Se2Cl2 (P21/c): calculated and measured properties

Volume. Calculations give 29.74 Å³/atom with r²SCAN+D4 and 28.74 Å³/atom with r²SCAN+rVV10. In the lab it is 29.72 Å³/atom (diffraction).